Calculations on As2Mo in #12 (under +1.8% shear between [001] and [010]) with r2SCAN meta-GGA yield a N(E) within ~0.2 eV of EF of 0.323 states/eV per atom, a strain energy of 1.288 meV/atom and a τ_shear of 1.352 GPa.
With DFT (PBE), we obtain for Ir3Mn4RhSi4 in #6 (-2.4% [010] uniaxial strain, lateral dimensions fixed) a N(E) within ~0.4 eV of EF of 0.536 states/eV per atom, a degree of spin polarisation around EF of -16.30 %, a maximum local spin moment of 3.317 μB, a strain energy of 7.313 meV/atom and a uniaxial stress (+ tensile, − compressive) of -6.914 GPa.
Calculations on B3V2 in #63 (under +1.5% shear between [001] and [010]) with PET-OMat-S (machine-learned potential) yield a strain energy of 1.389 meV/atom and a τ_shear of 3.555 GPa.
With r2SCAN meta-GGA, we obtain for Hf3TiN4 in Pm-3m (+1.5% uniaxial strain along [111], other dimensions held) a mean distance to the closest neighbouring atom of 2.241 angstrom, a shortest bond length from Ti to its first coordination sphere of 2.241 angstrom and a maximum distance from Ti to its first-shell neighbors of 2.241 angstrom.
With PET-MAD-S 1.6 (machine-learned potential), we obtain for orthorhombic NiSiTi in #62 a cell volume per atom of 13.0 A^3/atom. Experiment gives NiSiTi (Pnma) a volume of 13.19 Å³/atom (diffraction).
Calculations on Co2Hf in #227 with DFT (PBEsol) yield a cell length a of 6.774 angstrom, a calculated density of 12.67 g/cm^3 and a mean distance to the closest neighbouring atom of 2.533 angstrom. When it is measured, a = 6.896 Å (C15, 298 K).
Calculations on Ga3InSSe3 in #156 with SevenNet-l3i5+D3(BJ) (machine-learned potential) yield an E_f of -0.57 eV per atom.
With Tersoff (force field), we obtain for β-CSi ((001) biaxial strain, ε = -1%) a strain energy of 2.750 meV/atom and a mean biaxial stress (tension positive) of -4.298 GPa.
With r2SCAN meta-GGA, we obtain for NbW in #65 a cell volume per atom of 16.8 A^3/atom.
Calculations on ordered Sn0.5Ge0.5 in #216 with r2SCAN meta-GGA yield a cell volume per atom of 28.8 A^3/atom.
Calculations on ordered Sn0.25Si0.75O2 in #160 (at 7.5 GPa) with PET-OMat-S (machine-learned potential) yield a cell volume per atom of 18.7 A^3/atom.
With r2SCAN meta-GGA, we obtain for CoMnNi3Pd3 in #115 (under biaxial strain of -3% in the (001) plane, other dimensions fixed) a N(E) within ~0.2 eV of EF of 0.657 states/eV per atom, a degree of spin polarisation around EF of -59.05 %, a maximum local spin moment of 3.939 μB, a strain energy of 33.63 meV/atom and a mean biaxial stress (tension positive) of -15.02 GPa.